Computed values

[LC-ωPBE] K2Te3 (Pnma), Rb substituting for K, 1 in 24: calculated largest energy gap near the Fermi level = 6.077 eV, calculated energy gap between occupied and unoccupied states = 6.077 eV
[r2SCAN0] NbVI6 (P-31m), neutral interstitial vanadium, simulation box of 24 atoms (remark: doubtful): calculated largest energy gap near the Fermi level = 1.542 eV, calculated energy gap between occupied and unoccupied states = 1.542 eV
[HSE06 hybrid DFT] LaNiBi (P63/mmc), Cd substituting for Bi, 1 in 12: DOS near E_F (about ±0.4 eV) = 0.344 states/eV per atom
[r2SCAN meta-GGA] ScHfRhZn (F-43m), neutral vacant Zn site (Va_Zn), simulation box of 32 atoms: mean radial shift ⟨Δr⟩ of the defect's first neighbours (negative if inward) = -0.081 Å, maximum atomic displacement in the host lattice = 0.102 Å
[DFT (PBEsol)] Ba2CaWO6 (C2/m): cell volume per atom = 14.6 A^3/atom [expt.: Ba2CaWO6 (I4/m): volume 14.81 Å³/atom (diffraction)]
[r2SCAN+rVV10] Li2MnSnSe4 (I-4), Sb substituting for Mn, 1 in 4 (remark: doubtful: the moment doesn't fit the electron count, so bands are partly filled on this k-mesh): net μ_spin per cell = 4.357 μ_B, maximum local spin moment = 4.426 μ_B
[MS0] RaCa2As2 (P-3m1), (11-20) surface plane, 9.7 Å thin film (remark: doubtful: it includes the strain energy of another functional's geometry): surface energy σ = 0.70 J m⁻²
[DFT (PBEsol)] ThCr2Si2-type RbCo2Se2 (I4/mmm), (101) surface, 11.0 Å film: WF = 3.71 eV
[HSE06 hybrid DFT] Sc2PdAu (P4/mmm), Lu substituting for Sc, 1 in 16: substitution energy E_sub = 0.03 eV
[DFT (PBEsol)] RhGa (P213): calculated band gap E_g = 0.00 eV
[r2SCAN meta-GGA] Ta2Ru3In (P4/mmm): DOS near E_F (about ±0.4 eV) = 0.760 states/eV per atom
[SCAN+rVV10] WGe2 (I4/mmm), Ru on the W site (Ru_W), 1 of 9 replaced: DOS near E_F (about ±0.4 eV) = 0.272 states/eV per atom
[rMS-RPBEl] Ga4SeS3 (P-6m2): calculated largest energy gap near the Fermi level = 1.706 eV, calculated energy gap between occupied and unoccupied states = 1.706 eV
[r2SCAN+D3(BJ)-ATM+SOC] NbS2F2 (P-1), 2D sheet, 2-layer: calculated band gap E_g = 1.87 eV
[AK13] AgAl5Se8 (P-42m): hole conductivity effective mass (directional harmonic mean) = 1.180 m0
[DFT (PBEsol)] BaHfS3 (R-3c): cell volume per atom = 23.9 A^3/atom
[r2SCAN meta-GGA] V5RhPt4 (P4/mmm), (110) surface, 7.6 Å film: mean nearest-neighbor separation = 2.581 Å, z_max − z_min of the slab's atomic positions = 5.681 Å, smallest interatomic separation = 2.476 Å
[r2SCAN meta-GGA] HfW2 (P63/mmc): length of lattice vector a = 5.396 Å, unit cell dimension c = 8.663 Å
[rVV10] W3Mo2S10 (Cm), 2D sheet, 2-layer: calculated band gap E_g = 1.18 eV
[r2SCAN+D3(BJ)+SOC] SrBiAs (Cmcm), (0 0 1) surface plane, 10.8 Å thin film (remark: doubtful: it includes the strain energy of another functional's geometry): surface energy σ = 0.56 J m⁻²
[PBEsol+SOC] NpNi2Ge2 (I4/mmm) (remark: not the ground state; doubtful): net spin moment = 0.01 μ_B/atom
[DFT (PBEsol)] YZr2Zn9 (R-3m): cell volume per atom = 16.1 A^3/atom
[DFT (PBEsol)] La6InPb2 (P-62m): ΔH_f = -0.45 eV atom⁻¹
[r2SCAN meta-GGA] TiV2Cr (P4/mmm), (1 1 0) surface plane, 8.3 Å thin film: DOS near E_F (about ±0.2 eV) = 1.034 states/eV per atom
[HSE06 hybrid DFT] SrLa2Ag2Al7 (C2/m), neutral vacant Ag site (Va_Ag), simulation box of 36 atoms: DOS near E_F (about ±0.4 eV) = 0.393 states/eV per atom
[DFT (PBEsol)] Sc2AuAl3 (R-3m), Ag on the Au site (Ag_Au), 1 of 8 replaced: DOS near E_F (about ±0.4 eV) = 0.715 states/eV per atom
[DFT (PBEsol)] BeLa3AlS7 (P63), Sn on the Al site (Sn_Al), 1 of 4 replaced: substitution energy E_sub = 2.76 eV
[DFT (PBEsol)] SrCaGe (P4/nmm): cell volume per atom = 30.6 A^3/atom [expt.: SrCaGe (Pnma): volume 30.77 Å³/atom (diffraction)]
[PBEsol+D3(BJ)] Li3SbO4 (P2/c), (0 1 0) surface plane, 12.2 Å thin film: ionisation energy = 6.29 eV
[DFT (PBEsol)] CrWN2 (R3m), (11-20) surface plane, 7.1 Å thin film (remark: not the ground state; doubtful): WF = 4.55 eV
[HSE06 hybrid DFT] Sc3Rh2Al (P4/mmm), (1 1 0) surface plane, 9.1 Å thin film: calculated band gap E_g = 0.00 eV
[HSE06 hybrid DFT] SrPdP (P213), (001) surface, 9.5 Å film (remark: doubtful: it includes the strain energy of another functional's geometry): surface energy σ = 0.95 J m⁻²